Crystal & Symmetry & Case & Theory & Calculated minimum vertical band gap [eV] & lab value \\
\hline
BaTiO3 & Amm2 & +1.2% biaxial strain in the (001) plane & PBE0 & 4.801 & unstrained BaTiO3 (tetragonal, P4mm): smallest direct gap = 3.05 eV (single crystal, 298 K, from k^2 extrapolation, optical absorption edge) \\
Zn2HgCdSe4 & P3m1 & biaxially strained by +3% in the (0001) plane & PBE0 & 1.534 & - \\
ordered Cd0.5Zn0.5Te & P3m1 & uniaxially strained by -0.8% along [1-100] & PBEsol & 0.687 & - \\
cubic ZnTe & - & biaxially strained by +0.75% in the (001) plane & SCAN & 1.581 & unstrained ZnTe (F-43m): band gap = 2.26 eV (bulk) \\
GaInY2O6 & P-6m2 & pressurized to 12 GPa & HSE06@PBE & 4.684 & - \\
Al2NP & P3m1 & - & HSE06 & 0.214 & - \\
MgBrI & P3m1 & uniaxially strained by +0.8% along [11-20] & GW (G0W0@PBE) & 4.843 & - \\
PbCaZrSnO6 & F-43m & - & r²SCAN & 3.716 & - \\
6H-GeC & - & P63mc starting geometry & LDA & 3.237 & - \\
ZnCdMg2S4 & P3m1 & - & PBE & 2.014 & - \\
MgHg3Ge2Se8 & C2 & +1.6% biaxial strain in the (001) plane & r²SCAN & 0.757 & - \\
alpha-SnCsI3 & Pm-3m & uniaxially strained by +2% along [001] & GW (G0W0@PBE) & 0.781 & - \\
MoSSe & P63mc & uniaxially strained by +0.8% along [1-100] & HSE06@PBE & 2.167 & - \\
ordered Cs0.5Na0.5F & R-3m & biaxially strained by +1% in the (0001) plane & HSE06@PBE & 7.463 & - \\
AlCuTe2 & - & atomically thin sheet, +6% in-plane uniaxial strain perpendicular to the shortest lattice vector & PBEsol & 0.467 & - \\
β-cristobalite SiO2 & I-42d & - & PBEsol & 5.727 & SiO2 (P42/mnm): optical gap = 8.75 eV (single crystal, 290 K, optical absorption threshold) \\